DFT results

r2SCAN+rVV10 run on ScGaAlN3 (scandium gallium aluminum nitride) (P3m1), neutral Ga_Al, 24-site supercell, all Δμ = 0 relative to the elemental phases (remark: doubtful: it includes the strain energy of another functional's geometry) finished: formation energy = 2.29 eV
GGA-PBEsol run on Sn2Ge3Si3 (P3m1), In_Ge (site 3 of 3), 1 out of 12 finished: lattice constant a = 4.090 Å, length of lattice vector c = 13.65 Å, average nearest-neighbor distance at the 4-coordinate dopant site = 2.689 Å, lattice volume change on a per-atom basis = 1.068 %
PBEsol+D3(BJ) run on CaF2 (calcium fluoride) (I4/mmm), O_F, biaxial ε∥ = -2% on (001), 25% O finished: total spin magnetic moment of the cell = 1 Bohr magnetons, largest local magnetic moment (spin contribution) = 0.487 Bohr magnetons
GGA-PBEsol run on rock-salt HfN (Fm-3m) finished: lattice constant a = 4.502 Å; vs experiment: a = 4.527 Å (powder X-ray diffraction)